First-principles data

Ni3Al [P-3m1] was studied in SevenNet-0 (machine-learned potential), where its enthalpy of formation equals -0.19 eV/atom. In the lab, Ni3Al (L1_2, Pm-3m) shows a formation enthalpy of -0.407 eV/atom.

In<sub>2</sub>AlSb<sub>3</sub> [P3m1, no. 156] was studied in DFT-PBEsol, where its volume per atom equals 32.8 Å³/atom.

HgCdSeTe [P3m1] was studied in DFT (LDA), where its bulk modulus B equals 58 GPa.

Sb<sub>2</sub>S<sub>3</sub> [R-3m, no. 166] ((0001) biaxial strain, ε = +0.75%) was studied in DFT (LDA) (remark: without LO-TO splitting), where its highest Γ-point phonon frequency equals 288 cm-1.

In<sub>3</sub>GaPAs<sub>3</sub> [Pmm2, no. 25] (-0.75% axial strain in the [100] direction) was studied in PET-OMat-S (machine-learned potential), where its volume per atom equals 27.3 Å³/atom.

Within AM05, WAl [P-6m2] (on the lattice of TiAl) is found to have a density of states within about 0.2 eV of the Fermi energy of 0.630 states/eV per atom and an average Fermi velocity of 6.159 10⁵ m/s.

ZnSnSSe [P3m1, no. 156] was studied in DFT (LDA), where its CBM effective mass equals 0.10 m₀.

Ge<sub>3</sub>Si [R-3m, no. 166] (strained +3% in shear between [11-20] and [1-100]) was studied in PET-OMat-S (machine-learned potential), where its total energy per atom referenced to zero strain equals 3.283 meV/atom and its shear stress τ equals 1.510 GPa.

Within DFT (LDA), MnS [R-3m, no. 166] ((0001) biaxial strain, ε = +1.2%) is found to have a CBM effective mass of 0.78 m₀.

TaTiWMo [Pmmn, no. 59] (+3% [100] uniaxial strain, lateral dimensions fixed) was studied in DFT-PBEsol, where its density of states within about 0.2 eV of the Fermi energy equals 1.024 states/eV per atom, its total energy per atom referenced to zero strain equals 13.70 meV/atom and its σ (uniaxial, tension positive) equals 9.204 GPa.

Within PET-OMat-S (machine-learned potential), Cd<sub>2</sub>ZnTe<sub>3</sub> [P3m1, no. 156] ((0001) biaxial strain, ε = -1.2%) is found to have a volume per atom of 33.5 Å³/atom.

Within DFT-PBEsol, Mo₃ReS₈ [No. 44] is found to have a density of states within about 0.4 eV of the Fermi energy of 0.240 states/eV per atom.

Hf<sub>4</sub>CN [P2/c, no. 13] was studied in SevenNet-0 (machine-learned potential), where its enthalpy of formation equals -0.99 eV/atom.

Within DFT-PBEsol, GeSi3 [P-6m2] is found to have a theoretical electronic band gap of 0.23 eV.

Within r2SCAN+SOC, R8 Sn (remark: doubtful: it includes the strain energy of another functional's geometry) is found to have a total energy with respect to the diamond structure of 109.8 meV/atom.

Within DFT (r2SCAN), Ti2VMoN2 [Imm2] (+1% uniaxial strain along [010]) is found to have a unit-cell parameter a of 4.025 angstrom, a unit-cell parameter b of 4.296 angstrom, a lattice parameter c of 8.307 angstrom, a mass per unit volume of 6.257 g/cm³, a mean NN distance of 2.007 angstrom and a smallest first-neighbour distance of titanium of 2.013 angstrom.

In<sub>3</sub>GaSe<sub>4</sub> [P3m1, no. 156] ((0001) biaxial strain, ε = +1%) was studied in HSE06@PBE, where its theoretical smallest direct gap equals 0.715 eV.

Y<sub>2</sub>O<sub>3</sub> [P2<sub>1</sub>/m, no. 11] ((010) biaxial strain, ε = +1.5%) was studied in DFT-PBEsol, where its theoretical electronic band gap equals 2.78 eV. As measured, unstrained Y2O3 (Ia-3) has a band gap of 5.6 eV (approximate).

La<sub>2</sub>Ni<sub>4</sub>Zn<sub>3</sub>Ge<sub>3</sub> [P6/mmm, no. 191] ((0001) biaxial strain, ε = -1.2%) was studied in DFT-PBEsol, where its strain along the (0001) plane normal equals 0.974 %.

Within rigid-ion Morse (force field), MgZnO<sub>2</sub> [Cm, no. 8] (+3% axial strain in the [010] direction) is found to have a volume per atom of 11.9 Å³/atom.

In<sub>2</sub>AsSb [P-4m2, no. 115] was studied in DFT-PBEsol, where its single-crystal elastic constant C44 equals 29.74 GPa, its VRH Poisson's ratio equals 0.296, its theoretical Vickers hardness (H<sub>v</sub>, empirical model) equals 3.447 GPa, its polycrystalline P-wave velocity equals 3.740 km s⁻¹, its v<sub>t</sub> (polycrystal) equals 2.011 km s⁻¹ and its θ<sub>D</sub>^el equals 212.0 K.

Within vdW-DF-C09, MgHgSe<sub>2</sub> [R3m, no. 160] is found to have a volume per atom of 27.9 Å³/atom.

FeCo<sub>2</sub>CSn [P4/mmm, no. 123] was studied in DFT-PBE (remark: doubtful), where its density of states within about 0.2 eV of the Fermi energy equals 0.705 states/eV per atom.

tetragonal PbTiO<sub>3</sub> [P4mm, no. 99] was studied in GW (G₀W₀@LDA), where its theoretical electronic band gap equals 3.32 eV.

Within HSE06@PBE, Sr<sub>6</sub>SiGeO<sub>2</sub> [Pmma, no. 51] (67% unlike-species pairs, Pmma ordering) is found to have a theoretical electronic band gap of 0.78 eV.

HfO<sub>2</sub> [P-3m1, no. 164] was studied in PBE+D3(BJ), where its Voigt–Reuss–Hill shear modulus equals 41.34 GPa, its isotropic Young's modulus in the Voigt–Reuss–Hill (VRH) scheme equals 103.4 GPa, its single-crystal elastic constant C11 equals 369.5 GPa, its single-crystal elastic constant C12 equals 82.67 GPa and its single-crystal elastic constant C13 equals 8.16 GPa. As measured, HfO2 (P21/c) has a shear modulus of 109.2 GPa (powder, sonic resonance at room temperature). As measured, HfO2 (phase not stated) has a Young's modulus of 220 GPa.

Within rev-vdW-DF2, BaZrO<sub>2</sub> [R3m, no. 160] (-3% [0001] uniaxial strain, lateral dimensions fixed) (remark: doubtful) is found to have a density of states within about 0.2 eV of the Fermi energy of 0.363 states/eV per atom.

Within DFT-PBEsol, cubic CsPbF<sub>3</sub> is found to have an enthalpy of formation of -2.51 eV/atom.

Within DFT-PBEsol, Fe<sub>3</sub>TlTe<sub>3</sub> [P6<sub>3</sub>/m, no. 176] (-1% axial strain in the [0001] direction) is found to have a volume per atom of 21.6 Å³/atom. When unstrained Fe3TlTe3 (P63/m) is measured, the volume is 22.84 Å³/atom (diffraction).

Within MACE-MPA-0 (machine-learned potential), Hf2ZrGe3N8 [P1] is found to have a bulk modulus B of 113 GPa.

Within DFT-PBE, V<sub>3</sub>InO<sub>6</sub> [R3, no. 146] is found to have a total magnetic moment per atom of 0.20 μB/atom.

Within DFT-PBE, alpha-GeTe [R3m, no. 160] is found to have a Voigt–Reuss–Hill shear modulus of 23.62 GPa, an isotropic Young's modulus in the Voigt–Reuss–Hill (VRH) scheme of 56.90 GPa, a single-crystal elastic constant C11 of 86.65 GPa, a single-crystal elastic constant C12 of 17.48 GPa and a single-crystal elastic constant C13 of 17.53 GPa. As measured, GeTe (R3m) has a shear modulus of 20 GPa (resonant ultrasound spectroscopy at room temperature) and a Young's modulus of 50.9 GPa (resonant ultrasound spectroscopy at room temperature).